First-principles data

DFT (PBEsol) run on Mo₂Ag₂Cu (I4mm, #107), uniaxial ε_[001] = +2.4%, ε_⊥ = 0 finished: computed E_g = 0.0 eV
WC run on HfNb3CN3 (P3m1), on the lattice of HfZr3CN3 finished: computed E_g = 0.0 eV
r2SCANh run on Cu₂InGaTe₄ (I4̄2m, #121) finished: computed E_g = 0.8 eV; vs expt.: Cu2InGaTe4 (alloy, I-42d): band gap = 1.27 eV (film, optical absorption)
DFT (PBEsol) run on GaAl₃BAs₅ (R3m, #160), -2.25% biaxial strain in (0001), no Poisson relaxation finished: computed E_g = 0.3 eV
DSH run on Li2S (Pnma) finished: computed E_g = 5.9 eV
r2SCAN+rVV10 run on GaAl₂BP₄ (R3m, #160), +2.4% biaxial strain in (0001), no Poisson relaxation finished: computed E_g = 1.0 eV
HSE12 run on WMoPt₂ (Cmmm, #65) finished: computed E_g = 0.0 eV
WC run on antiperovskite Li₃SeH finished: computed E_g = 3.4 eV
HSE12s run on InGaBAlAs₄ (Pm, #6) finished: computed E_g = 0.5 eV
HSEsol+SOC run on Zr₅Ni₃ (P4/mmm, #123) finished: computed E_g = 0.0 eV
PBEsol+D3(BJ) run on Ga2TeS (R3m), at 4 GPa finished: computed E_g = 0.3 eV
AM05 run on Co₂TiSi₂ (I4/mmm, #139) finished: computed E_g = 0.0 eV
LC-ωPBE run on antifluorite Li₂Te finished: computed E_g = 7.3 eV
DFT (PBEsol) run on CdBeSeTe (Pmm2, #25) finished: computed E_g = 1.0 eV
HSE06 hybrid DFT run on Ru₂InSn (P4/mmm, #123) finished: computed E_g = 0.0 eV
HSE12s+SOC run on RuAl (I41/amd), on the lattice of RuPt finished: computed E_g = 0.0 eV; vs expt.: unstrained RuAl (Pm-3m): band gap = 0 eV (metallic, no gap)
DD-RSH-CAM run on Mg₄TaNbN₆ (Cm, #8) finished: computed E_g = 4.7 eV
HSE06 hybrid DFT run on NbZr₅C₆ (P3̄m1, #164), at the lattice parameters of NbTi₅C₆ finished: computed E_g = 0.0 eV
optPBE-vdW run on VTa₂NbC₄ (Cmmm, #65) finished: computed E_g = 0.0 eV
SCAN run on Pd2InGa (Fm-3m), on the lattice of Pd2InAl finished: computed E_g = 0.0 eV
r2SCAN+SOC run on CeCoGe₃ (I4mm, #107), +1% uniaxial strain parallel to [100] finished: computed E_g = 0.0 eV; vs expt.: unstrained CeCoGe3 (BaNiSn3 type, I4mm): band gap = 0 eV (a metal, no gap)
r2SCAN+D3(BJ)-ATM+SOC run on WMo₂Pt (P4₂/mmc, #131) finished: computed E_g = 0.0 eV
DFT (PBEsol) run on chalcopyrite CuBSe₂, (100)-plane biaxial strain: -1.5% finished: computed E_g = 1.3 eV
HSE06 hybrid DFT run on Pb2SiGe3 (Cm), at 4 GPa finished: computed E_g = 0.0 eV